Task: estimate the PBEsol result for NbPt3 [Pm-3m, no. 221] (+1% biaxial strain in the (001) plane).
Answer: average volume per atom 16 Å³ per atom
In the lab, unstrained NbPt3 (P21/m) shows a volume of 15.35 Å³/atom (diffraction).

Task: estimate the r2SCAN-L result for KMgRbSe4Zn2 [Cm, no. 8].
Answer: average volume per atom 26 Å³ per atom

Task: estimate the PBEsol result for Mg3S2Se4Zn3 [Cm, no. 8].
Answer: average volume per atom 23 Å³ per atom

Q: What does vdW-DF-C09 give for Al2SeTe3Zn [P1, no. 1] (-2.25% uniaxial strain along [001])?
A: The average volume per atom is 29 Å³ per atom.

Task: estimate the vdW-DF-C09 result for Mg5ZnSe2Te4 [P3m1].
Answer: average volume per atom 30 Å³ per atom

Task: estimate the PBEsol result for ordered Ta0.5Nb1.5Ni [Amm2, no. 38] (-0.8% biaxial strain in the (100) plane).
Answer: average volume per atom 15 Å³ per atom

Task: estimate the PBEsol result for chalcopyrite MgSiN2 [I-42d].
Answer: average volume per atom 11 Å³ per atom

Task: estimate the HSE06 result for WVMoCr [P4mm].
Answer: average volume per atom 14 Å³ per atom

Task: estimate the r2SCAN result for HfIn4Ta [P4/mmm, no. 123] (+2% biaxial strain in the (001) plane).
Answer: average volume per atom 23 Å³ per atom

Task: estimate the vdW-DF2 result for WOI4 [I4/m].
Answer: average volume per atom 35 Å³ per atom

Task: estimate the HSE06 result for chalcopyrite ZnSnP2 [I-42d].
Answer: average volume per atom 23 Å³ per atom

Q: What does HSE06 give for ordered MgS0.5Te0.5 [P3m1, no. 156] (+2.25% biaxial strain in the (0001) plane)?
A: The average volume per atom is 28 Å³ per atom.